DFT results

| crystal | space group | system | theory | remark | result | lab value |
|---|---|---|---|---|---|---|
| orthorhombic CuAg4 | Immm | - | optPBE-vdW | - | DOS within ~0.2 eV of EF 0.269 states/eV per atom | - |
| rhombohedral Hf2GaC | R3m | - | WC | doubtful: the average over energy may be far from the value at the Fermi level itself, and can even change the other way | DOS within ~0.2 eV of EF 0.276 states/eV per atom | - |
| tetragonal Mn2CoGe | P4/mmm | under biaxial strain of +3% in the (001) plane | rVV10 | - | DOS within ~0.2 eV of EF 0.875 states/eV per atom; average electron speed at the Fermi level 2.015 10⁵ m/s; spin polarization P close to the Fermi level -23.28 %; largest local magnetic moment (spin contribution) 2.295 Bohr magnetons; MAE per atom (> 0 for easy axis) 0.072 meV per atom; magnetocrystalline anisotropy constant K (K > 0 for an easy axis) 0.919 MJ/m³ | - |
| Pt2S3 | R-3m | at 3 GPa | GFN1-xTB (tight binding) | - | DOS within ~0.2 eV of EF 0.270 states/eV per atom | - |
| orthorhombic ZrMo5 | Cmmm | - | LDA | - | DOS within ~0.2 eV of EF 0.508 states/eV per atom | - |
| rhombohedral Nb2Co3Cu | R-3m | under biaxial strain of -2% in the (10-10) plane | LDA | - | DOS within ~0.2 eV of EF 1.315 states/eV per atom | - |
| monoclinic Sr2Ni2As2N | C2/m | under uniaxial strain of +1% in the [001] direction | r2SCAN+rVV10 | - | DOS within ~0.2 eV of EF 0.581 states/eV per atom | - |
| tetragonal FeGe2 | I4/mcm | - | BEEF-vdW | - | DOS within ~0.2 eV of EF 0.462 states/eV per atom; spin polarization P close to the Fermi level -16.71 %; largest local magnetic moment (spin contribution) 1.283 Bohr magnetons | ordered moment = 1.2 μB (for Fe) |